DFT results

alpha-IrNa2O3
functional: PBEsol
formation enthalpy: -1.2 eV/atom

B2 CoHf [#221], external pressure of 4 GPa
functional: LDA
remark: not the ground state
density of states N(E) averaged over approximately E_F ± 0.2 eV: 1.056 states/eV per atom
⟨v_F⟩: 4.132 10⁵ m/s

GaAl2YN4 [#139]
functional: PBEsol
average volume per atom: 11 A^3/atom

CsRbSnCl6 [F-43m]
functional: HSE06
theoretical smallest direct gap: 3.914 eV

Sb3AsSe3 [#160], uniaxial strain ∥ [1-100]: -1.2%
functional: PBE+D3(BJ)
remark: doubtful
conduction-band effective mass: 1.43 m_0

TaW [Cmmm], +2.4% biaxial strain in the (001) plane
functional: rev-vdW-DF2
remark: without LO-TO splitting
highest-frequency Γ mode without LO–TO splitting: 187 cm⁻¹

Re2K3OBr10 [#139], uniaxial strain ∥ [001]: -2%
functional: PBEsol
max. atomic spin moment m_s: 1.102 μ_B
strain energy per atom: 0.456 meV atom⁻¹
stress along the uniaxial loading direction (positive for tension): -0.275 GPa

Li2Se [#225]
functional: PW91
average volume per atom: 18 A^3/atom
measured: volume = 18.05 Å³/atom (diffraction)

NbRuSr2O6 [#127]
functional: PBE
remark: doubtful: it includes the strain energy of another functional's geometry
formation enthalpy: -2.4 eV/atom

MgSrGe [#216]
functional: vdW-DF-cx
bulk modulus B: 36 GPa

Mn2Te3 [#148]
functional: HSE06
max. atomic spin moment m_s: 3.865 μ_B

TiSnS4 [P3m1]
functional: PBE+D3(BJ)
cell parameter a: 3.529 Å
cell parameter along the c axis: 11.48 Å
density ρ: 3.953 g/cm^3
average distance from each atom to its closest neighbor: 2.497 Å

RuZrSr2O6 [#87]
functional: PBEsol
total magnetic moment per atom: 0.2 μ_B/atom

beta-GaN, +1.5% biaxial strain in (001), no Poisson relaxation
functional: PBE
strain energy per atom: 6.138 meV atom⁻¹
mean in-plane stress (negative in compression): 5.398 GPa

epsilon-FeSi [#198]
functional: GW (G0W0 from PBE)
remark: doubtful: the step to a band edge, which was taken from another method's bands, may not hold here
theoretical E_gap: 0.2 eV
measured: band gap = 0.04 eV (approximate, correlated semiconductor, low-temperature gap)

VTiGe4 [#22], biaxially strained by -2.4% in the (001) plane
functional: PET-OMAD-S (machine-learned potential)
strain energy per atom: 13.62 meV atom⁻¹
mean in-plane stress (negative in compression): -6.460 GPa

ScGaP2O8 [P-4], -2% biaxial strain in the (001) plane
functional: r2SCAN
conduction-band effective mass: 0.67 m_0

AlBN2 [#160]
functional: WC
conduction-band effective mass: 0.42 m_0

Ti2CN [#123], biaxially strained by +1% in the (001) plane
functional: GFN1-xTB (tight binding)
average volume per atom: 10 A^3/atom

CuAu-ordered In0.5Ga0.5Sb, biaxially strained by -1% in the (001) plane
functional: PBE+D3(BJ)
remark: without LO-TO splitting
highest-frequency Γ mode without LO–TO splitting: 206 cm⁻¹

Sr2VNbO6 [P4/mmm], -1.5% biaxial strain in the (001) plane
functional: PET-OMat-S (machine-learned potential)
average volume per atom: 13 A^3/atom

WTiCN [#156], uniaxial strain ∥ [0001]: -2%
functional: PBEsol
total magnetic moment per atom: 0.0 μ_B/atom

anatase HfO2 [#141]
functional: PBE+U
average volume per atom: 14 A^3/atom
measured: HfO2 (P21/c): volume = 11.53 Å³/atom (diffraction)

ordered PbGe0.5Si0.5 [#160], with the lattice vectors of Sn2GeSi
functional: PBEsol
density of states N(E) averaged over approximately E_F ± 0.2 eV: 0.563 states/eV per atom
⟨v_F⟩: 7.649 10⁵ m/s

WGeSi [#123]
functional: PBEsol
cell parameter a: 3.257 Å
cell parameter along the c axis: 8.014 Å
density ρ: 11.12 g/cm^3
average distance from each atom to its closest neighbor: 2.629 Å

hexagonal NiMg2
functional: LDA
cell parameter a: 5.077 Å
cell parameter along the c axis: 12.90 Å
density ρ: 3.712 g/cm^3
average distance from each atom to its closest neighbor: 2.583 Å
shortest interatomic distance involving Ni: 2.538 Å
measured: a = 5.216, c = 13.2 Å, density = 3.43 g/cm³ (hexagonal, calculated from unit cell)

ordered Sn0.5Si1.5GeC [#156]
functional: MACE-MPA-0 (machine-learned potential)
remark: without LO-TO splitting
highest-frequency Γ mode without LO–TO splitting: 737 cm⁻¹

RuAl3Sc4 [#229]
functional: PET-OMat-S (machine-learned potential)
longitudinal wave speed c_L in a polycrystal: 6.475 km s⁻¹
aggregate shear-wave velocity V_S: 3.779 km s⁻¹
Debye temperature Θ_D from the average sound velocity: 472.2 K

Ta2AsP [Imm2], +1.5% shear strain between [010] and [100]
functional: PET-OMat-S (machine-learned potential)
strain energy per atom: 2.204 meV atom⁻¹
shear stress τ: 2.749 GPa

HfTi2CN2 [#156], biaxially strained by -1% in the (0001) plane
functional: SevenNet-l3i5 (machine-learned potential)
strain energy per atom: 3.117 meV atom⁻¹
mean in-plane stress (negative in compression): -4.747 GPa

NbZrN2 [#25]
functional: PBE
theoretical E_gap: 0.0 eV

Cd2SSe, sheet
functional: PBE
theoretical smallest direct gap: 0.625 eV